crystal	symmetry	system	method	remark	result	experimental value
tetragonal AgInGeSe₄	I4̄	-	PBEsol	-	directional harmonic mean hole mass ⟨1/m_h*⟩⁻¹ 0.217 m0	-
rhombohedral Ge₇S₂SeTe₄	R3m	biaxially strained by +0.8% in the (0001) plane	r2SCAN	-	average electron effective mass 0.22 m0	-
hexagonal RbHfBr₃	P6₃/mmc	-	r2SCAN+SOC	-	N(E) within ~0.2 eV of E_F 0.430 states/eV per atom	-
bcc Fe	-	uniaxial strain ∥ [111]: -2.4%	EAM (force field)	-	average volume per atom 11 Å³/atom	unstrained Fe (Im-3m): volume = 11.76 Å³/atom (298 K, diffraction)
cubic SrTlO₃	Pm3̄m	lattice parameters set to BaTlO₃ values	AM05	-	N(E) within ~0.2 eV of E_F 0.484 states/eV per atom	-
monoclinic Ca₈Te₃SeCl₈	C2/m	-	r2SCAN	-	average nearest-neighbor distance at the 4-coordinate Cl site 2.796 Å	-
trigonal Sr₅PbS₆	P3̄1m	-	GAM	-	average volume per atom 29 Å³/atom	-
Ba2WTiO6	Fm-3m	on the lattice of Sr2WTiO6	r2SCAN	-	N(E) within ~0.2 eV of E_F 0.273 states/eV per atom	-
monoclinic Ni₂Fe₂Co₂Pd	Pm	42% unlike-species pairs, Pm ordering	HSEsol	-	N(E) within ~0.4 eV of E_F 0.375 states/eV per atom; spin polarization around the Fermi energy -43.55 %; maximum site-projected spin moment 3.253 Bohr magnetons	-
rhombohedral Te	R3̄	under an applied pressure of 0.5 GPa	PET-OMAD-S (machine-learned potential)	-	average volume per atom 32 Å³/atom	Te (P3121) at ambient pressure: volume = 33.99 Å³/atom (diffraction)
tetragonal La₅Ag₄Sn	P4/mmm	shear strain of +1.12% between the [110] and [001] directions	HSE06	-	N(E) within ~0.2 eV of E_F 0.753 states/eV per atom	-
hexagonal Mo₄SiC₂P	P6̄m2	-	SCAN+rVV10	-	N(E) within ~0.2 eV of E_F 0.599 states/eV per atom	-
tetragonal SrFe₂ZrO₆	P4/mmm	-	SevenNet-0 (machine-learned potential)	without LO-TO splitting	highest Γ-point phonon frequency 728 cm^-1	-
Hg6TeS5	P31m	-	Stillinger-Weber (force field)	-	single-crystal elastic constant C44 19.92 GPa; ν_H 0.344; polycrystalline P-wave velocity 3.442 km/s; speed of sound (shear waves, polycrystal) 1.679 km/s; θ_D from elastic constants 188.7 K	-
chalcopyrite ZnSiAs₂	-	uniaxial strain ∥ [001]: +3.6%	PBEsol	-	directional harmonic mean hole mass ⟨1/m_h*⟩⁻¹ 0.144 m0; energy difference ΔE with respect to the unstrained lattice 6.736 meV per atom; axial stress under uniaxial loading (tensile positive) 2.942 GPa	-
In2Ga3P4Sb	R3m	-	HSE06	-	calculated direct gap E_g,dir 0.341 eV	-